DFT results

formula  space group  system  functional  remark  result  expt.
rhombohedral Cd2SeTe  R-3m, No. 166  -  DFT-LDA  -  density of states within about 0.2 eV of the Fermi level 0.342 states/eV per atom; mean Fermi velocity 4.936 10⁵ m/s  -
CaMnO3  Pnma  -  DFT-LDA  not the ground state  volume 10 Å³/atom  -
rhombohedral CoRh  R-3m, No. 166  -  DFT (PBE)  -  density of states within about 0.2 eV of the Fermi level 1.488 states/eV per atom; mean Fermi velocity 3.473 10⁵ m/s; spin polarisation near the Fermi level -32.93 %; largest spin moment on one atom 1.876 μB  -
Li12Au4SO11  Amm2  -  PBE+D3(BJ)  -  calculated band gap 1.5 eV  -
B2 NiGa  Pm-3m  -  DFT-LDA  -  density of states within about 0.2 eV of the Fermi level 0.406 states/eV per atom; mean Fermi velocity 7.289 10⁵ m/s  -
rhombohedral Fe2LaO6Sc  R32, No. 155  -  DFT (PBE)  -  density of states within about 0.2 eV of the Fermi level 0.474 states/eV per atom; spin polarisation near the Fermi level -77.20 %; largest spin moment on one atom 2.619 μB  -
monoclinic HfO8Si3  C2/m, No. 12  shear strain of +1.5% between the [010] and [100] directions  HSE06@PBE  -  calculated smallest direct gap 5.511 eV  -
rhombohedral NaSe2V  R-3m, No. 166  -  DFT (PBEsol)  -  lattice constant a 3.708 Å; lattice constant c 20.41 Å; density 4.754 g/cm³; mean distance to the nearest neighbour 2.649 Å  a = 3.735 Å, density = 4.63 g/cm³ (type II, NaCrS2 type, 300 K, X-ray density, X-ray diffraction)
β-Co  -  -  DFT (PBEsol)  -  density of states within about 0.2 eV of the Fermi level 1.135 states/eV per atom; mean Fermi velocity 3.794 10⁵ m/s; spin polarisation near the Fermi level -73.36 %; shear modulus (Hill average) 119.0 GPa; Young's modulus (Hill average) 307.3 GPa; elastic constant C11 341.3 GPa  Young's modulus = 199.7 GPa (β (fcc), 298 K), C11 = 225 GPa (298 K); Co (P63/mmc): shear modulus = 76.5 GPa
CoPtNiAl  Pmmm  -  PET-OMat-S (machine-learned potential)  -  volume 13 Å³/atom  -
orthorhombic MnSi2Zr  Pmn2_1, No. 31  -  PET-OMat-S (machine-learned potential)  -  bulk modulus 137 GPa  -
SiGe  P-3m1  -  DFT (PBE)  -  lowest optical phonon at the zone centre (negative if imaginary) 74.77 cm⁻¹  -
MgZnCl4  P-4m2  -  PET-MAD-S 1.6+D3(BJ) (machine-learned potential)  -  formation energy -1.8 eV/atom  -
monoclinic GeO6PbW  P2, No. 3  P = 2 GPa  DFT (PBEsol)  -  hole mass (harmonic mean over directions) 2.250 m_e  -
rhombohedral O3SnZn  R32, No. 155  -  DFT-LDA  -  calculated smallest direct gap 1.041 eV  O3SnZn (R-3): optical gap = 3.7 eV (at an unstated temperature, by optical absorption)
InSc3O6  Pm  at 4 GPa  GLLB-SC  doubtful  hole mass (harmonic mean over directions) 1.701 m_e  -
Ti2CN  P4/mmm  -  AM05  -  density of states within about 0.2 eV of the Fermi level 0.303 states/eV per atom; mean Fermi velocity 6.190 10⁵ m/s  -
monoclinic Ag2In2S3Se  C2, No. 5  -  DFT (PBEsol)  -  lowest optical phonon at the zone centre (negative if imaginary) 27.59 cm⁻¹  -
Tc2Al  I4/mmm  -2.25% uniaxial strain along [001]  PET-OMAD-S (machine-learned potential)  without LO-TO splitting  highest zone-center phonon frequency 358 cm-1  -
YScGa4N6  Cm  +2.4% biaxial strain in the (001) plane, other dimensions held  rev-vdW-DF2  -  hole mass (harmonic mean over directions) 2.223 m_e  -
tetragonal HgPbS3Sn  I4mm, No. 107  -  PET-OMAD-S (machine-learned potential)  without LO-TO splitting  highest zone-center phonon frequency 256 cm-1  -
γ-N4Sn3  -  -  DFT (PBEsol)  -  energy relative to the P31c structure -151.8 meV/atom  -
orthorhombic Mo3NbO8  C222, No. 21  -  DFT (PBEsol)  doubtful: the run may have ended in a false, metastable or unconverged electronic or spin state  formation energy -1.9 eV/atom  -
tetragonal NbP  I4_1md, No. 109  +1.6% strain applied along the [110] axis  PET-OMAD-S (machine-learned potential)  -  volume 16 Å³/atom  -